LuNi2 Laves phase | DFT (r2SCAN) | lattice parameter a: 7.003 Å; vs experiment: a = 7.085 Å (C15 Cu2Mg type)
polar Pca2₁ phase of HfO2 with 6.25 cat.% Fe and compensating vacancies on 1.56% of O sites, no applied stress, one SQS realization with cell contents Hf30Fe2O63 | hybrid DFT (HSE06) (remark: not checked against measurements) | lattice parameter a: 5.242 Å | lattice parameter b: 5.027 Å | lattice constant c: 5.067 Å
wz-GaN with a cation-site Lu concentration of 33.3%, (0001) layer biaxially strained by -2%, one Ga32Lu16N48 quasirandom cell, no configurational averaging | DFT-LDA (remark: not checked against measurements) | lattice parameter a: 3.260 Å | lattice constant c: 5.328 Å
cubic titanium monocarbide | DFT (r2SCAN) | lattice parameter a: 4.328 Å; vs experiment: a = 4.327 Å (NaCl type, 298 K)
ZrMoP (P-62m) | DFT (r2SCAN) | lattice parameter a: 6.937 Å | lattice parameter c: 3.447 Å
TiO2 (rutile phase, 8-f.u. supercell, 1 Ti replaced with Sn), C2/m phase in a (110) film, misfit strain um = 0%, referred to ideal rutile axes a ≤ b | r2SCAN+rVV10 (remark: not checked against measurements) | lattice parameter a: 4.610 Å | b: 4.610 Å | lattice parameter c: 2.983 Å | formula-unit volume: 31.69 Å³ | maximum deviation of the cell angles from 90°: 0.1 °
anatase polymorph of TiO2 with 1 Be and 2 Ta incorporated substitutionally at Ti sites for every 16 formula units, lowest-energy configuration found, zero stress, space group P1, axes of the ideal anatase cell with a ≤ b | DFT (PBEsol) (remark: not checked against measurements) | lattice parameter a: 3.793 Å | b: 3.794 Å | lattice parameter c: 9.550 Å | formula-unit volume: 34.36 Å³ | maximum deviation of the cell angles from 90°: 0.2 °
YAg2 (I4/mmm) | DFT (PBEsol) | lattice parameter a: 3.674 Å | lattice parameter c: 9.115 Å; vs experiment: a = 3.701, c = 9.201 Å (MoSi2 type)
wz-ZnO with a cation-site Ca concentration of 8.33%, (0001) layer biaxially strained by -1%, one Zn44Ca4O48 quasirandom cell, no configurational averaging | DFT (PBEsol) (remark: not checked against measurements) | lattice parameter a: 3.240 Å | lattice constant c: 5.289 Å
MgNiGe (Pnma), lattice parameters b < a < c | DFT (r2SCAN) | lattice parameter a: 6.451 Å | b: 4.043 Å | lattice parameter c: 6.879 Å; vs experiment: a = 6.474, b = 4.072, c = 6.943 Å (293 K, diffraction, on the paper's own axes)
Pca2₁ HfO2 with 6.25% Si on the cation sites, (001) layer biaxially strained by +1%, one Hf30Si2O64 quasirandom cell, no configurational averaging | DFT-LDA (remark: not checked against measurements; the polar phase is strongly distorted) | lattice parameter a: 5.259 Å | lattice parameter b: 4.998 Å | lattice constant c: 4.949 Å
zinc blende Al0.67Sc0.33N doped with 4.17% In on the cation sites, no applied stress, one SQS realization with cell contents Al30Sc16In2N48 | r2SCAN+rVV10 (remark: not checked against measurements) | lattice parameter a: 4.555 Å